We ran SCAN on Mo₂Ta (Fd3̄m) (in the TaV₂ lattice) and found that its DOS near EF (about ±0.2 eV) is 1.018 states/eV per atom. We ran MACE-MPA-0 (machine-learned potential) on Ge₄InNi₃Y₂ (P4̄m2) and found that its lowest zone-centre optic mode frequency (negative when imaginary) is 52.35 cm⁻¹. We ran DFT (PBEsol) on MgCa (Pm-3m) and found that its DOS near EF (about ±0.2 eV) is 0.901 states/eV per atom, its GH is 15.35 GPa, its polycrystalline Young's modulus (Hill) is 38.58 GPa, its elastic constant C11 is 35.16 GPa, its elastic constant C12 is 22.01 GPa and its elastic constant C44 is 26.78 GPa. We ran hybrid DFT (HSE06) on AuGe₄ (Ccce) ((010) in-plane biaxial strain of +2.4%) and found that its DOS near EF (about ±0.2 eV) is 0.324 states/eV per atom, its ΔE vs. the undeformed cell is 6.651 meV per atom and its mean in-plane stress (negative in compression) is 1.817 GPa. When AuCu₇ (Fm3̄m) is calculated with MACE-MPA-0 (machine-learned potential), the GH is 47.24 GPa, the polycrystalline Young's modulus (Hill) is 126.7 GPa, the elastic constant C11 is 164.7 GPa, the elastic constant C12 is 116.6 GPa, the elastic constant C44 is 74.08 GPa and the Poisson's ratio (Hill) is 0.341. In experiments on unstrained In2S3 (R-3c), a = 6.561, c = 17.57 Å (diffraction). In experiments on unstrained In2S3 (β, I41/amd), the density is 4.63 g/cm³ (300 K). We ran hybrid DFT (HSE06) on ε-In₂S₃ (uniaxial strain ε = -0.75% along [0001]) and found that its lattice parameter a is 6.599 Å, its lattice constant c is 17.53 Å, its crystallographic density Dx is 4.910 g/cm^3, its mean nearest-neighbor separation is 2.557 Å, its shortest S nearest-neighbour distance is 2.557 Å and its longest S bond length in the first coordination shell is 2.704 Å. We ran DFT (PBEsol) on wurtzite-stannite Cu₂GeS₄Zn (uniaxial strain ε = -0.8% along [010]) and found that its hole effective mass (harmonic mean over directions) is 0.344 mₑ, its ΔE vs. the undeformed cell is 0.388 meV per atom and its stress along the uniaxial loading direction (positive for tension) is -0.771 GPa. When O₉Pb₃SrTa₂ (P3̄m1) is calculated with MS0 (remark: doubtful: it includes the strain energy of another functional's geometry), the formation energy from the elements is -2.23 eV per atom.